First-principles data

crystal	symmetry	system	method	remark	result	measured
Al₆Se₅S	-	nanosheet, +0.5% biaxial strain in its plane	HSEsol	-	calculated min. direct gap 2.735 eV	-
Mg2HfSiO6	R3	+2.4% uniaxial strain along [0001]	HSE06@PBE	-	calculated band-gap energy 6.6 eV	-
rutile VO2	P42/mnm	-	DFT (r2SCAN)	-	magnetic moment 0.3 Bohr magnetons per atom	-
AlGa₂ScO₆	R3	-2.25% biaxial strain in the (0001) plane, other dimensions held	DFT (LDA)	-	calculated band-gap energy 4.7 eV	-
Co₃La₂	Cmce	+1% biaxial strain in the (001) plane	DFT-PBE	-	distance from Co to its farthest first-shell neighbor 2.449 Å; relative change in the (001) interplanar spacing -1.816 %	-
MgCdCo2O4	Pm	-	PET-OMat-S (machine-learned potential)	not the ground state	atomic volume 13 A^3/atom	-
ordered Sn₀.₈₇₅Si₀.₁₂₅	P3m1	-0.75% biaxial strain in the (0001) plane	DFT-PBEsol	-	E(ε) − E(0) 1.215 meV atom⁻¹; mean biaxial stress (tension positive) -0.785 GPa	-
hcp Mg	P6₃/mmc	-	DFT-PBE	without LO-TO splitting	highest-frequency Γ mode without LO–TO splitting 250 cm⁻¹	highest zone-centre phonon 7.23 THz (hcp, 290 K, Γ3+ mode, from force-constant fit to measured phonon data)
Ge9Si5	R3m	-	MACE-MPA-0 (machine-learned potential)	-	lowest ω_opt(Γ) (< 0 if imaginary) 40.64 cm⁻¹	-
Cu₄BN₂Cl	P4/mmm	-	MACE-MPA-0 (machine-learned potential)	-	lowest ω_opt(Γ) (< 0 if imaginary) 54.48 cm⁻¹	-
Na3NbS4	I-43m	-	DFT (r2SCAN)	-	formation enthalpy -1.3 eV/atom	-
Hf2NbN3	P-3m1	-	DFT-PBE	-	atomic volume 11 A^3/atom	-
LuOI	P4/nmm	-	PBE+D3(BJ)	-	lowest ω_opt(Γ) (< 0 if imaginary) 52.80 cm⁻¹; ε∞ (isotropic average) 4.995; long-wavelength refractive index n∞ averaged over polarisation directions 2.235; birefringence (ne − no) -0.214	-
HfKCsF₆	P3m1	+1.2% biaxial strain in the (0001) plane	DFT-PBEsol	-	atomic volume 18 A^3/atom	-
VBiCa₃O₇	I4mm	-	DFT (LDA)	-	magnetic moment 0.1 Bohr magnetons per atom	-
MgGeO₃	R-3	on the lattice of MgSnO3	rigid-ion Morse (force field)	-	modulus of rigidity (Hill average) 36.79 GPa; aggregate Young's modulus Y (VRH) 95.28 GPa; second-order elastic constant C11 192.5 GPa; second-order elastic constant C12 89.26 GPa; second-order elastic constant C13 3.33 GPa; second-order elastic constant C33 149.7 GPa	-
T′-Pr2CuO4	I4/mmm	at 7.5 GPa	DFT-PBE	-	magnetic moment 0.5 Bohr magnetons per atom	-
CoIrCl6	-	sheet	DFT-PBE	-	unit-cell edge length a 5.967 Å; nearest-neighbor distance averaged over all atoms 2.284 Å; thickness between the outermost atoms 2.562 Å; min. Ir–1NN distance 2.353 Å; distance from Ir to its farthest first-shell neighbor 2.353 Å	-
In₃O₄	Fd-3m	-	DFT (r2SCAN)	-	atomic volume 14 A^3/atom	-
TiNaKO₃	C2/c	-1.5% uniaxial strain along [010]	DFT-PBE	doubtful	mh* (harmonic average over directions) 2.527 m_0	-
SrCu2Ga	R-3m	-	PET-MAD-S 1.6 (machine-learned potential)	-	atomic volume 21 A^3/atom	volume 20.96 Å³/atom (diffraction)
Ni₂PdCoSi₈	Cm	-	SCAN	doubtful: it includes the strain energy of another functional's geometry	formation enthalpy -0.4 eV/atom	-
VZrCo₆Ge₅	P-6m2	-	rev-vdW-DF2	-	average DOS within approximately ±0.4 eV of the Fermi level 0.781 states/eV per atom	-
SrPbZr2O6	Pmm2	+0.8% biaxial strain in the (010) plane	DFT-PBEsol	doubtful	conduction-band effective mass 1.29 m_0	-